First-principles data

With PBEsol, we obtain for NiCoAu10 (No. 139) (remark: not the ground state) an elastic constant C13 of 167.5 GPa, an elastic constant C33 of 193.3 GPa, an elastic constant C44 of 47.66 GPa, a largest spin moment on one atom of 1.770 μB, a Poisson's ratio (Hill average) of 0.416 and a longitudinal speed of sound in a polycrystal of 3.488 km/s. As measured, unstrained Mo0.5W0.5S2 (alloy, 2H, P63/mmc) has a smallest direct gap of 1.94 eV (80 K, reflectance spectroscopy). Calculations on MoWS4 (No. 187) (+4.5% (0001) biaxial strain) with r²SCAN+D3(BJ) yield a calculated smallest direct gap of 1.134 eV.